rev-vdW-DF2 run on Cu1 O2 Pb1 in P4mm, atomically thin sheet, 2-layer-thick film finished: average distance from each atom to its closest neighbor = 2.054 Å, out-of-plane distance between the outermost atoms = 5.946 Å, mean interlayer distance = 4.310 Å
DFT-LDA run on B2 NiAl, (110) surface plane, 10.2 Å slab (remark: doubtful: it includes the strain energy of another functional's geometry) finished: surface energy σ = 2.0 J/m^2
GGA-PBE run on Mo1 S3 Se1 W1 in R3m, neutral W_Se, 24-atom supercell finished: total magnetic moment per cell = 1.999 μB, maximum site-projected spin moment = 1.754 μB
r2SCAN meta-GGA run on IrWO5 in Amm2, Mo substituting for W, 1 in 4 finished: energy of substitution = 0.7 eV
HSE06@PBE run on ordered Ge0.5Si0.5O2 in C2221 finished: calculated energy band gap = 6.1 eV
r2SCAN+D3(BJ)-ATM run on ordered WS1.5Se0.5 in C2/m, atomically thin sheet, 2-layer-thick film finished: cleavage energy = 0.3 J/m^2
DFT-LDA run on Bi1 Cd1 Cl1 S2 in Pnma, (001) surface plane, 18.8 Å slab finished: ionisation energy = 5.3 eV
GGA-PBE run on Mg1 P2 Si1 in Pna21, (010) surface plane, 4.0 Å slab finished: calculated Eg (direct) = 1.703 eV; vs experimental value: bulk Mg1 P2 Si1 (chalcopyrite, I-42d): band gap 2.03 eV
r2SCAN meta-GGA run on Ni1 Pd1 Pt2 Si4 in Pm finished: DOS within ~0.4 eV of EF = 0.259 states/eV per atom
GGA-PBE run on Hf1 O4 Si1 in Fmmm (remark: doubtful) finished: hole effective mass (harmonic mean over directions) = 1.814 m0
HSE06@PBE run on zinc-blende AlP in F-43m, (110) surface plane, 15.5 Å slab finished: calculated energy band gap = 1.9 eV; vs experimental value: bulk AlP (F-43m): band gap 2.45 eV (300 K)
GGA-PBEsol run on Al3 Lu1 O6 in R3, Ge_Al (site 1 of 3), substituted fraction x = 1/12 (remark: doubtful) finished: energy of substitution = 5.3 eV
GGA-PBE run on Au3 Zn1 in Pm-3m, (111) surface plane, 9.3 Å slab (remark: doubtful: it includes the strain energy of another functional's geometry) finished: surface energy σ = 0.6 J/m^2
GGA-PBEsol run on L12 LuGa3, (111) surface plane, 4.8 Å slab (remark: doubtful) finished: DOS within ~0.2 eV of EF = 0.543 states/eV per atom
rev-vdW-DF2 run on CuNbO3 in R-3c finished: calculated Eg (direct) = 0.385 eV; vs experimental value: CuNbO3 (C2/m): smallest direct gap 2.09 eV (powder, diffuse reflectance)
HSE06@PBE run on ordered GaP0.5As0.5 in P3m1, (11-20) surface plane, 7.8 Å slab finished: electron affinity χ = 3.5 eV